Simulation summary

[r²SCAN+rVV10] copper(II) metavanadate (#2): largest on-site spin moment = 0.677 Bohr magnetons; vs experimental value: ordered moment = 0.72 μB (for Cu, assuming one of two possible magnetic structures, extrapolated to 0 K, by neutron diffraction, on a powder)
[r²SCAN] Al₂MnTe₄ (#121): largest on-site spin moment = 4.489 Bohr magnetons
[r²SCAN] A-gadolinium(III) oxide, -3.6% biaxial strain in the (10-10) plane: largest on-site spin moment = 6.905 Bohr magnetons, E(ε) − E(0) = 17.15 meV per atom, mean biaxial stress (tension positive) = -5.513 GPa
[r²SCAN] BiCuMgK₃O₆ (#5): largest on-site spin moment = 0.669 Bohr magnetons
[PBEsol+SOC] SnZrFeLiO₆ (#146) (remark: not the ground state): largest on-site spin moment = 3.985 Bohr magnetons, largest single-atom μ_orb (magnitude) = 0.018 Bohr magnetons
[HSE06] YVOSe2 (C2/m): largest on-site spin moment = 1.921 Bohr magnetons
[HSE06] Cd₃MnSe₄ (#111): largest on-site spin moment = 4.484 Bohr magnetons
[HSE06] VSrO₂ (#12): largest on-site spin moment = 2.384 Bohr magnetons
[revM11] Zn₃MnTe₄ (#111), -0.8% biaxial strain in the (110) plane: largest on-site spin moment = 4.530 Bohr magnetons
[r²SCAN] AlB2-type manganese diboride (#191), +2.25% shear strain between [0001] and [11-20] (remark: doubtful: the result may have an error that comes from the set-up or the analysis): largest on-site spin moment = 2.984 Bohr magnetons; vs experimental value: unstrained MnB2 (P6/mmm): ordered moment = 2.6 μB (powder, for Mn, neutron diffraction)
[M06-SX] FeK₂GeTe₄ (#121), +1% uniaxial strain along [001] (remark: doubtful: the cell isn't fully relaxed): largest on-site spin moment = 3.647 Bohr magnetons, E(ε) − E(0) = 1.237 meV per atom, σ (uniaxial, tension positive) = 0.644 GPa
[HSE12s] ErSeF (#129), on the lattice of ErSF: largest on-site spin moment = 2.852 Bohr magnetons
[TASK] FeNaO₆I (#149): largest on-site spin moment = 3.562 Bohr magnetons
[HSE06] Mn₅S₄Se (#8), on the lattice of Cd5S4Se: largest on-site spin moment = 4.641 Bohr magnetons
[r²SCAN+rVV10] PdNiF6 (R-3), +0.75% shear strain between [0001] and [11-20]: largest on-site spin moment = 1.701 Bohr magnetons, E(ε) − E(0) = 0.122 meV per atom, τ = 0.462 GPa
[r²SCAN+rVV10] MnK₂Cl₄Br₂ (#139), +1.2% biaxial strain in the (001) plane: largest on-site spin moment = 3.126 Bohr magnetons
[optB88-vdW] Ni2ZrTiO6 (R3): largest on-site spin moment = 1.538 Bohr magnetons
[HSE06] MnFr₂I₂Cl₄ (#139), +1% biaxial strain in the (001) plane, other dimensions held: largest on-site spin moment = 3.737 Bohr magnetons, E(ε) − E(0) = -37.77 meV per atom, mean biaxial stress (tension positive) = 0.280 GPa
[HSE06] ZrV2N3 (R32), on the lattice of ZrNb2N3: largest on-site spin moment = 1.828 Bohr magnetons
[PBEsol] WMoSc₂Mg₂O₈ (#12), at 5 GPa (remark: not the ground state): largest on-site spin moment = 0.823 Bohr magnetons
[r²SCAN] IrNa₄O₄ (#12): largest on-site spin moment = 1.371 Bohr magnetons
[HISS] VHfSi₂O₇ (#5), at 4.5 GPa: largest on-site spin moment = 2.438 Bohr magnetons
[PBEsol+U] PtIrBa₂O₆ (#225) (remark: not the ground state; doubtful: a missing or small moment may come from starting with too little spin, or none): largest on-site spin moment = 0.000 Bohr magnetons
[HISS] Mn₄HgS₂Te₃ (#160) (remark: not the ground state): largest on-site spin moment = 4.675 Bohr magnetons
[LDA+U] Mn₂SrBa₂O₈ (#166): largest on-site spin moment = 1.752 Bohr magnetons
[r²SCAN+rVV10] SnCuF₆ (#2), -1.5% uniaxial strain along [010]: largest on-site spin moment = 0.817 Bohr magnetons, E(ε) − E(0) = 0.319 meV per atom, σ (uniaxial, tension positive) = -0.552 GPa
[HISS] SmLiS₂ (#166), +1.12% shear strain between [0001] and [11-20]: largest on-site spin moment = 4.999 Bohr magnetons
[PBEsol] Li3CeBi2 (P-3m1), +1.5% biaxial strain in the (10-10) plane: largest on-site spin moment = 0.963 Bohr magnetons, E(ε) − E(0) = 2.586 meV per atom, mean biaxial stress (tension positive) = 1.170 GPa
[HSE06] ZrNiCu₂O₄ (#10): largest on-site spin moment = 1.738 Bohr magnetons
[PBEsol] GdNbO4 (P2/c): largest on-site spin moment = 6.872 Bohr magnetons
[PBEsol+SOC] AcCuTeO6 (P312), +2.4% shear strain between [11-20] and [0001]: largest on-site spin moment = 0.887 Bohr magnetons, largest single-atom μ_orb (magnitude) = 0.080 Bohr magnetons
[HSE06] Cs3CuF6 (P-1), at 4 GPa: largest on-site spin moment = 1.302 Bohr magnetons